Calculated properties

| Crystal | Space group | System | Functional | E_form [eV atom⁻¹] | expt. |
|---|---|---|---|---|---|
| hexagonal potassium hexafluorogermanate | No. 186 | - | r2SCAN | -3.0 | K2GeF6 (P-3m1): formation enthalpy = -2.998 eV per atom (at 298 K, by solution calorimetry) |
| Y3SiN2 | No. 194 | - | LDA | -1.6 | - |
| RhZn8Si7Sb16 | I-4 | - | HSEsol | 0.0 | - |
| Rh3TlPbS2 | No. 166 | - | r2SCAN+rVV10 | -0.5 | - |
| Si2BSb | I-42d | - | r2SCAN | 0.1 | - |
| V2Os3Al | No. 123 | - | r2SCAN | -0.5 | - |
| SnSiSe2 | No. 26 | - | optB86b-vdW | -0.2 | - |
| KTbSe4 | No. 125 | - | r2SCAN+rVV10 | -1.4 | - |
| BeCN2 | No. 119 | - | r2SCAN | -0.5 | - |
| RbNa2SbSe4 | No. 121 | - | HSEsol | -0.9 | - |
| Cd2Tl5 | No. 139 | - | r2SCAN+rVV10 | 0.0 | - |
| AgCu2SbTe4 | No. 121 | - | r2SCAN | -0.1 | - |
| Cu2Te3 | No. 12 | - | r2SCAN+rVV10 | 0.0 | - |
| Sc6RuTe2 | No. 38 | treated as non-magnetic | r2SCAN | -0.8 | - |
| Al2Te5 | No. 87 | - | r2SCAN+rVV10 | -0.4 | - |
| ScHf3N | No. 31 | - | PBEsol | -0.8 | - |